rhombohedral BiCu$_3$S$_3$ (R$\bar{3}$, no. 148), (0001)-plane biaxial strain: +1.6% by GGA-PBE => volume 19.5 Å³ per atom [measured: unstrained BiCu3S3 (P212121): volume = 19.26 Å³/atom (diffraction)]
KScTi2O6 (Amm2) by GGA-PBEsol => volume 11.7 Å³ per atom
monoclinic Ta$_3$NbO$_{10}$ (Pm, no. 6), at 20 GPa by SevenNet-l3i5+D3(BJ) (machine-learned potential) => volume 13.0 Å³ per atom
hexagonal Lu$_3$Mn$_3$Ga$_2$Si (P$\bar{6}$, no. 174) by GGA-PBEsol => volume 17.2 Å³ per atom [measured: Lu3Mn3Ga2Si (P-62m): volume = 18.78 Å³/atom (diffraction)]
trigonal CoAuCu (P3m1, no. 156), at 5 GPa by GGA-PBE => volume 13.6 Å³ per atom
rhombohedral InGa$_3$P$_4$ (R3m, no. 160), (0001)-plane biaxial strain: +3% by PET-OMAD-S (machine-learned potential) => volume 22.4 Å³ per atom
tetragonal SnGe$_3$ (P$\bar{4}$m2, no. 115), (110)-plane biaxial strain: -1% by GGA-PBEsol => volume 25.4 Å³ per atom
orthorhombic YRe$_2$SiC (Cmcm, no. 63), at 8 GPa by GGA-PBE => volume 15.1 Å³ per atom
Ta3Nb5N8 (Imm2), +1.2% uniaxial strain along [001] by GGA-PBE => volume 10.8 Å³ per atom
monoclinic InGaN$_2$ (Cm, no. 8), under uniaxial strain of -1% in the [010] direction by GGA-PBEsol => volume 13.3 Å³ per atom
rock-salt germanium selenide (Fm$\bar{3}$m, no. 225), at 1 GPa by LDA => volume 20.7 Å³ per atom [measured: GeSe (Pnma) at ambient pressure: volume = 22.91 Å³/atom (diffraction)]
rhombohedral In$_2$Al$_3$P$_2$As$_3$ (R3m, no. 160), at 2 GPa by r2SCAN+D4 => volume 23.2 Å³ per atom